DFT results

When Hf<sub>8</sub>C<sub>5</sub> in R-3m, No. 166 is calculated with PBEsol, the N(E) within ~0.4 eV of E<sub>F</sub> is 0.406 states/eV per atom.
When FeB-type TiSi (100) in Pnma, No. 62 (12.9 Å thick film) is calculated with PBEsol, the vacuum work function is 2.98 eV.
When AlInPAs (11-20) in R3m, No. 160 (4.1 Å thick film) is calculated with revPBE, the calculated band gap is 2.00 eV.
When BiPd<sub>2</sub>Sb (11-20) in P-6m2, No. 187 (4.2 Å thick film) is calculated with PBE, the γ<sub>surf</sub> is 0.51 J/m².
Experimentally, TiCl4 (P21/c) has a volume of 29.62 Å³/atom (150 K, diffraction). When TiCl<sub>4</sub> in C2/c, No. 15 is calculated with r²SCAN+D3(BJ), the volume is 24.3 Å³ per atom.
When the (10-11) surface of trigonal Te in P3121 (9.5 Å film) is calculated with PBE, the γ<sub>surf</sub> is 0.17 J/m².
We ran PBEsol on Si replacing Ga in GaInSe<sub>2</sub> in P4/mmm, No. 123 (12.5% Si-doped) and found that its lattice parameter a is 3.988 Å, its unit cell dimension c is 5.627 Å, its avg. dopant–NN distance (6 neighbors) is 2.748 Å and its volumetric strain based on volume per atom is 0.180 %.
We ran LDA on Si<sub>5</sub>Ge<sub>3</sub> in P-43m, No. 215 and found that its Debye characteristic temperature from elastic data is 501.8 K.